zinc-blende indium antimonide, biaxial ε$_{∥}$ = +1.5%, (001) plane; DFT-PBEsol; average volume per atom 34.7 Å³ per atom [measured: unstrained InSb (F-43m): volume 34.12 Å³/atom (diffraction)]
ordered Ge$_{0.25}$Si$_{0.75}$O$_{2}$ in P3, no. 143; DFT-PBE; computed energy band gap 4.56 eV
MgHg$_{2}$N$_{2}$ (magnesium mercury nitride) in P-3m1, no. 164; DFT-PBE; bulk modulus B 91 GPa
MnCo$_{2}$ intermetallic in P-3m1, no. 164; PET-OMat-S (machine-learned potential); average volume per atom 10.2 Å³ per atom
ReSSe$_{3}$W in P3m1, no. 156, at 1 GPa; PBE+D3(BJ); average DOS within approximately ±0.2 eV of the Fermi level 0.577 states/eV per atom; largest on-site spin moment 0.000 Bohr magnetons
Ba$_{4}$KOSb$_{3}$ in I4/mcm, no. 140, biaxial ε$_{∥}$ = -1.5%, (010) plane; DFT (r2SCAN); computed energy band gap 1.30 eV
NaCl-type strontium selenide, +1.2% uniaxial deformation along [001]; PBE+D3(BJ) (remark: doubtful); conduction-band effective mass 0.39 m_e
Rh2O3(III)-type indium oxide, biaxial ε$_{∥}$ = -1.5%, (001) plane; DFT-PBE; a 5.505 angstrom; b lattice parameter 5.692 angstrom; unit cell dimension c 16.44 angstrom; calculated density 7.162 g cm⁻³; mean nearest-neighbour (NN) spacing 2.143 angstrom; smallest first-neighbour distance of oxygen 2.125 angstrom [measured: unstrained In2O3 (bcc, Ia-3): density 7.18 g/cm³]